DFT results

HISS run on Hf2CAs [No. 194] finished: cell volume per atom = 16 Å³/atom
PBEsol run on Co4In3Ge [No. 47] finished: cell volume per atom = 14 Å³/atom
HISS run on MgCaTe2 [No. 123] finished: cell volume per atom = 30 Å³/atom
BEEF-vdW run on La2HfZrGe2 [No. 71] finished: cell volume per atom = 25 Å³/atom
PBEsol run on Zn7Sb [P-6m2] finished: cell volume per atom = 17 Å³/atom
LDA run on InAl5N4As2 [No. 146], +0.8% biaxial strain in the (0001) plane finished: cell volume per atom = 16 Å³/atom
r²SCAN run on LaFeGa5 [No. 123] (remark: not the ground state; doubtful) finished: cell volume per atom = 19 Å³/atom
optPBE-vdW run on α-SnS, +2% uniaxial strain along [001] finished: cell volume per atom = 26 Å³/atom; vs expt.: unstrained SnS (Pnma): volume 24.19 Å³/atom (diffraction)